First-principles data

Task: estimate the PBEsol0 result for B5P3Sb2 [R3m].
Answer: V/N 13.8 Å3/atom

Task: estimate the r2SCAN result for Al$_2$Ga$_2$PN$_3$ [P3m1, No. 156].
Answer: V/N 13.0 Å3/atom

Task: estimate the rMS-RPBEl result for HfGe [Fm-3m].
Answer: V/N 19.6 Å3/atom

Task: estimate the HSE06+D3 result for α-N [Pa$\bar{3}$, No. 205] (pressure: 1 GPa) (remark: doubtful: two programs disagree under rVV10).
Answer: V/N 18.5 Å3/atom

Q: What does PBEsol give for ordered Sn$_{0.75}$Ge$_{0.25}$O$_2$ [Immm, No. 71]?
A: The V/N is 11.5 Å3/atom.

Task: estimate the HSE06 result for TiNbGe$_2$ [P2/m, No. 10].
Answer: V/N 16.3 Å3/atom

Q: What does PBEsol give for PdCs$_2$F$_6$ [Fm$\bar{3}$m, No. 225]?
A: The V/N is 19.9 Å3/atom.
Experimentally, PdCs2F6 (Fm-3m) has a volume of 20.25 Å³/atom (diffraction).

Task: estimate the r2SCAN result for WYN$_3$ [R3c, No. 161] (-1% [11$\bar{2}$0] uniaxial strain).
Answer: V/N 12.2 Å3/atom

Task: estimate the r2SCAN+D3(BJ) result for PtSnS$_3$Se [P3m1, No. 156].
Answer: V/N 21.6 Å3/atom

Q: What does PBEsol give for Si2CGe [P3m1] (+2.4% biaxial strain in the (0001) plane)?
A: The V/N is 15.5 Å3/atom.

Task: estimate the PBEsol result for ordered Mg$_{0.2}$Zn$_{0.8}$Se$_{0.2}$Te$_{0.8}$ [Imm2, No. 44].
Answer: V/N 27.7 Å3/atom

Q: What does r2SCAN give for Al$_3$CuPd$_4$ [P4/mmm, No. 123]?
A: The V/N is 13.9 Å3/atom.

Task: estimate the r2SCAN result for ordered AlP$_{0.4}$As$_{0.6}$ [Imm2, No. 44].
Answer: V/N 21.9 Å3/atom

Q: What does HSE06 give for Sn$_2$MgSb$_2$ [Cmc2$_1$, No. 36]?
A: The V/N is 28.7 Å3/atom.

Task: estimate the MS-PBEl result for Ta2O5 [C2/m] (remark: doubtful: a label or description may not fit the structure that was computed).
Answer: V/N 18.4 Å3/atom
In experiments on Ta2O5 (Pmmm), the volume is 12.73 Å³/atom (diffraction).

Task: estimate the r2SCAN+SOC result for Ag$_2$AuZr [I$\bar{4}$m2, No. 119].
Answer: V/N 18.3 Å3/atom

Task: estimate the vdW-DF2 result for ordered Ta$_{0.5}$Nb$_{0.5}$W$_2$ [Cmm2, No. 35].
Answer: V/N 17.7 Å3/atom

Q: What does optPBE-vdW give for Sb$_2$S$_2$Se [R$\bar{3}$m, No. 166] (pressure: 1.5 GPa)?
A: The V/N is 25.4 Å3/atom.

Task: estimate the rVV10 result for ordered InSbS$_{1.5}$Te$_{1.5}$ [R$\bar{3}$m, No. 166].
Answer: V/N 28.1 Å3/atom

Task: estimate the PBEsol result for PdSi$_2$ [Pnnm, No. 58].
Answer: V/N 15.5 Å3/atom

Q: What does PET-MAD-S 1.6 (machine-learned potential) give for LiCuInAlTe4 [I-4] (+1% uniaxial strain along [110])?
A: The V/N is 30.0 Å3/atom.

Task: estimate the PET-OMat-S (machine-learned potential) result for SnMoO$_4$ [P2$_1$3, No. 198] (+1.5% biaxial strain parallel to (001)).
Answer: V/N 18.5 Å3/atom

Q: What does r2SCAN+rVV10 give for WRh2Cu [I4/mmm]?
A: The V/N is 13.5 Å3/atom.

Q: What does LDA give for K3TlBr4 [Pm-3m]?
A: The V/N is 32.5 Å3/atom.